ordered In0.75Al0.25N [Cm] | GFN1-xTB (tight binding) | volume per atom: 16.1 Å3/atom
beta-quartz germanium dioxide | MACE-MPA-0 (machine-learned potential) | volume per atom: 16.8 Å3/atom [experimental value: GeO2 (P42/mnm): volume 9.22 Å³/atom (diffraction)]
Cu1 O3 Sn2 [P4/nmm] | LDA | volume per atom: 15.8 Å3/atom
ordered Ge0.5Si0.5O2 [Cmmm], at 3 GPa | PBEsol | volume per atom: 8.5 Å3/atom
C1 Si1 Ta1 V1 [R3m] | PBEsol | volume per atom: 12.6 Å3/atom
MnCr2O4 [I41md], +3% biaxial strain in the (100) plane | rigid-ion Morse (force field) | volume per atom: 11.4 Å3/atom [experimental value: unstrained MnCr2O4 (Fd-3m): volume 10.72 Å³/atom (diffraction)]
Br3 Cs2 Ge2 I3 [Cm], -2.4% biaxial strain in the (001) plane | PBEsol | volume per atom: 36.0 Å3/atom
ordered Si0.5Sn0.5 [P6_3/mmc] | PBEsol | volume per atom: 21.9 Å3/atom